Within PET-OMat-S (machine-learned potential), tetragonal PbTiO3 in P4mm, no. 99 (under biaxial strain of +1% in the (110) plane) (remark: doubtful: it relaxed to a cell whose proportions differ from the given one's by over 8%) is found to have a volume per atom of 14.3 A^3/atom. Experiment gives unstrained PbTiO3 (P4mm) a volume of 12.62 Å³/atom (298 K, diffraction).